Calculations on SrAg2SiSe3S [P1, no. 1] with r²SCAN+rVV10 yield an elastic stiffness C44 of 17.4 GPa, an elastic stiffness C55 of 13.4 GPa, an elastic stiffness C66 of 20.8 GPa, an elastic stiffness C14 of -0.5 GPa, an elastic stiffness C15 of 0.8 GPa and an elastic stiffness C16 of 8.4 GPa. With DFT (r2SCAN), we obtain for Ti2Rh3Ir3 [Pm] a resistivity–mean free path product along the worst axis of 10.8 ×10⁻¹⁶ Ω m². With DFT (r2SCAN), we obtain for Y2Rh2Zn15 [R-3m, no. 166] a G of 50.9 GPa, a Young's modulus of elasticity of 131 GPa, a negative ratio of transverse to axial strain of 0.29, a mass density of 7.76 g/cm³, a bulk modulus of elasticity of 103 GPa and an A_U of 0.18. Calculations on NiIr2Pd [R-3m, no. 166] with DFT (r2SCAN) yield a DOS at the Fermi level (SOC included) of 1.01 per eV per atom. With DFT (r2SCAN), we obtain for alpha-potassium octahydrotriborate a band gap pressure coefficient of -160 meV/GPa, a computed bandgap volume deformation potential α_V of 1.73 eV, a computed a_V (lowest direct gap) of 3.39 eV and a bulk modulus of elasticity of 10.8 GPa. Calculations on YClF2 [Cmcm, no. 63] with DFT (r2SCAN) yield a distance to the convex hull of 6 meV per atom, a cohesive energy of 5.65 eV/atom and a mass density of 4.28 g/cm³. Calculations on Rb6Au3IBr2 [C2/m] with r²SCAN+rVV10 yield a Br NQCC (absolute value) of 5.38 MHz and a frequency of the uppermost Br NQR line of 3.00 MHz. With DFT (r2SCAN), we obtain for the 193Ir Mössbauer spectrum of InIrSe3 [P3, no. 143] a mean IS (vs. metallic Ir) of -1.04 mm/s. With r²SCAN+rVV10, we obtain for RbCdAuS2 [P2/c, no. 13] an atomic volume of 26.7 Å3/atom. In experiments on RbCdAuS2 (Pcca), the volume is 27.03 Å³/atom (diffraction). Calculations on LaY2Te3 [P-3m1, no. 164] with r²SCAN+rVV10 yield an interband ε_2 at 3 eV of 1.7 and an interband ε_2 at 5 eV of 9.4. With DFT (r2SCAN), we obtain for BaNiGa6 [P4/mmm, no. 123] a number of 4p electrons per gallium atom in filled states of 2.2 and a band center ε_4p − E_F of occupied Ga states of -3.41 eV. Calculations on SrCd2Br6·8H2O [P2_12_12, no. 18] with r²SCAN+rVV10 yield a G of 11.7 GPa, a Young's modulus of elasticity of 30.6 GPa, a negative ratio of transverse to axial strain of 0.31, a mass density of 3.59 g/cm³, a bulk modulus of elasticity of 27.1 GPa and an A_U of 0.07. Calculations on BTe [R-3m, no. 166] with r²SCAN+rVV10 shifted to the HSE06 gap yield a refractive index at 589 nm (E ⊥ c) of 3.36 and a refractive index at 589 nm for light polarized along c of 2.68. With DFT (r2SCAN), we obtain for V2NiRh5 [I4/mmm, no. 139] a Curie temperature of 122 K, a T_MF of 152 K, a Θ_CW of 152 K and a magnon bandwidth W of 170 meV. Calculations on Ta3V3Rh2 [R32, no. 155] with DFT (r2SCAN) yield a number of 5d electrons per tantalum atom in filled states of 4.0, a band center ε_5d − E_F of occupied Ta states of -2.48 eV, a number of 3d electrons per vanadium atom in filled states of 3.9, a band center ε_3d − E_F of occupied V states of -1.76 eV, a number of 4d electrons per rhodium atom in filled states of 8.1 and a band center ε_4d − E_F of occupied Rh states of -3.59 eV. With hybrid DFT (HSE06), we obtain for Cs2CoPu3O12 [R-3m, no. 166] a computed band-gap energy of 1.23 eV.